Q: What does DFT-PBEsol give for O1 Zr2 in P-3m1?
A: The D(E) averaged from about 0.4 eV below to about 0.4 eV above EF is 0.400 states/eV per atom.

Task: estimate the HSE06+D3 result for a nanosheet of Pt3 S8 Sn1 in P2/m (2 monolayers).
Answer: electron affinity (EA) 4.5 eV

Task: estimate the DFT-r2SCAN result for a neutral Ba vacancy (site 1 of 2) in LiBa3Ru2O9 in P-3m1 (30-atom cell, from the pure elements).
Answer: E_f 8.0 eV

Task: estimate the MACE-MPA-0 (machine-learned potential) result for the (010) surface plane of Lu1 O2 in C2/m (thickness t = 5.3 Å).
Answer: surface formation energy 1.3 J/m^2

Q: What does HSE12s give for Mo1 Nb1 Si1 in Pnma?
A: The computed E_gap is 0.0 eV.

Task: estimate the DFT-r2SCAN result for Cd1 Mg1 Se3 Zn1 in P3m1.
Answer: heat of formation -1.0 eV/atom

Q: What does DFT-HSE06 give for O7 S1 V4 in Imm2 (close dopant pair)?
A: The D(E) averaged from about 0.4 eV below to about 0.4 eV above EF is 0.107 states/eV per atom, the spin polarization near the Fermi level is 98.38 %, the total magnetization of the cell is 6 μB and the maximum local spin moment is 1.503 μB.

Q: What does DFT-PBEsol give for F3 Ga1 H3 N1 in Aem2?
A: The mean atomic volume is 9 Å3/atom.
In the lab, F3 Ga1 H3 N1 (Aem2) shows a volume of 9.14 Å³/atom (diffraction).

Q: What does MS-B86bl give for a substitutional indium impurity at the tin site in chalcopyrite CdSnAs2 (on 1 of 8 sublattice sites) (remark: doubtful)?
A: The substitution energy E_sub is 0.3 eV.

Task: estimate the DFT (LDA) result for a neutral lead-on-magnesium antisite (site 3 of 3) in Mg3 Pb4 S3 Se4 in R3m (42-atom simulation cell, with respect to the elemental phases) (remark: doubtful: it includes the strain energy of another functional's geometry).
Answer: E_f 1.3 eV

Task: estimate the DFT-HSE06 result for the (11-20) surface plane of Au2 Ni1 Sb6 in P-31m (thickness t = 13.6 Å).
Answer: WF 4.7 eV

Task: estimate the DFT-HSE06 result for M'-YTaO4 in P2/c.
Answer: computed widest gap in the density of states around EF 5.625 eV and computed energy separation between the highest filled and lowest empty states 5.625 eV
Experiment gives it a band gap of 5.1 eV (powder, absorption edge and luminescence excitation).

Q: What does DFT-r2SCAN give for a substitutional iron impurity at the nickel site (site 3 of 3) in Ni5 Pt6 Si1 in C2/m (on 1 of 15 sublattice sites)?
A: The lattice constant a is 3.882 Å, the length of lattice vector b is 11.64 Å, the cell parameter along the c axis is 7.039 Å and the ⟨dNN⟩ (dopant site, 12-fold coordination) is 2.650 Å.

Task: estimate the r²SCAN+rVV10 result for In substituting for Ni (6-fold site) in Ni2Mo3O8 in P63mc (1 in 4).
Answer: total magnetization of the cell 5 μB and maximum local spin moment 1.653 μB

Q: What does DFT-HSE06 give for the (100) surface plane of Sb1 Ta1 Ti1 in I4/mmm (thickness t = 4.0 Å)?
A: The WF is 4.2 eV.

Q: What does DFT (LDA) give for Hf substituting for Y in Y2BiO2 in I4/mmm (25% Hf) (remark: doubtful: the average over energy may be far from the value at the Fermi level itself, and can even change the other way)?
A: The D(E) averaged from about 0.4 eV below to about 0.4 eV above EF is 0.224 states/eV per atom.